intermetallic Nb5Cu (Cmmm) by DFT-PBEsol -> calculated band gap 0.00 eV
rock salt MnSe by HISS (remark: not the ground state) -> calculated band gap 1.51 eV; vs experiment: band gap = 2.5 eV (NaCl type)
GaAlSeS, sheet, two layers, turned 180°, Se over Se by PBEsol+D3(BJ) -> calculated band gap 1.34 eV
TaTe2 (P-6m2) by HSEsol -> calculated band gap 0.00 eV; vs experiment: TaTe2 (C2/m): band gap = 0 eV (metallic, no gap)
intermetallic SrCaMg2Cu4 (P4/mmm), (2+2) SL by DFT (LDA) -> calculated band gap 0.00 eV
magnesium tin nitride MgSnN2 (Cm) by DFT-PBEsol -> calculated band gap 0.50 eV; vs experiment: MgSnN2 (alloy, Fm-3m): band gap = 2.3 eV
intermetallic SrMgCu2 (P4/mmm) by PBEsol+D3 -> calculated band gap 0.00 eV
Pd3CuIn (C2/c) by r²SCAN-L -> calculated band gap 0.00 eV
intermetallic Ta2Nb2Mn3Fe (Pmm2), (2+2) SL by PBEsol+DMFT -> calculated band gap 0.00 eV
Hf3Zr3CN (P312), (2+2) SL by MS-B86bl -> calculated band gap 0.00 eV
intermetallic VRh (Cmmm) by DFT-HSE06 -> calculated band gap 0.00 eV
Ag4Au2InSn (P3m1), 2 + 2 superlattice by PBEsol+D3(BJ) -> calculated band gap 0.00 eV
Ru3Ir (P63/mmc) by DFT-PBEsol -> calculated band gap 0.00 eV
intermetallic Ta3Ti3WIr5 (Cmmm), (2+2) SL by PBEsol+SOC -> calculated band gap 0.00 eV
BaSrCd2Sb4 (P4mm), 1 + 1 superlattice by DFT-HSE06 -> calculated band gap 0.00 eV
WB2 (R-3m) by DFT-HSE06 -> calculated band gap 0.00 eV; vs experiment: WB2 (P63/mmc): band gap = 0 eV (metallic, no gap)